CuSn3 in C2/m, monoclinic, at 6 GPa / DFT (PBEsol) / electronic density of states near the Fermi level (within about 0.2 eV) 0.432 states/eV per atom
SnTe in Pnma / DFT-LDA / electronic density of states near the Fermi level (within about 0.2 eV) 0.036 states/eV per atom / Hill-averaged shear modulus G_H 18.16 GPa / modulus of elasticity (Hill average) 45.63 GPa / Poisson's ratio (Voigt–Reuss–Hill average) 0.257 [lab value: SnTe (Fm-3m): shear modulus = 20.8 GPa (isotropic average of measured elastic constants), Young's modulus = 51.2 GPa (ultrasonic pulse echo), Poisson's ratio = 0.3 (ultrasonic pulse echo)]
TaNbC2 in R-3m / PW91 / electronic density of states near the Fermi level (within about 0.2 eV) 0.337 states/eV per atom / avg. Fermi velocity v_F 7.465 10⁵ m/s
NaWO3 in Pm-3m, cubic / r2SCAN meta-GGA (remark: doubtful) / electronic density of states near the Fermi level (within about 0.2 eV) 0.195 states/eV per atom
AuAgSn3 in C2, monoclinic, uniaxially strained by +4.5% along [100], zero transverse strain / DFT (PBE) / electronic density of states near the Fermi level (within about 0.2 eV) 0.390 states/eV per atom
Zn4P3 in R-3m / r²SCAN+rVV10 / electronic density of states near the Fermi level (within about 0.2 eV) 0.439 states/eV per atom
post-perovskite calcium iridate, at 16 GPa / DFT (PBE) (remark: doubtful) / electronic density of states near the Fermi level (within about 0.2 eV) 0.595 states/eV per atom / largest local magnetic moment (spin contribution) 0.236 μ_B
ZrNbF6 in Fm-3m, cubic, +1% isotropic strain within the (111) plane / DFT-LDA / electronic density of states near the Fermi level (within about 0.2 eV) 0.888 states/eV per atom / total energy per atom referenced to zero strain -0.165 meV atom⁻¹ / average in-plane stress (σ_xx + σ_yy)/2 (tensile > 0) -0.150 GPa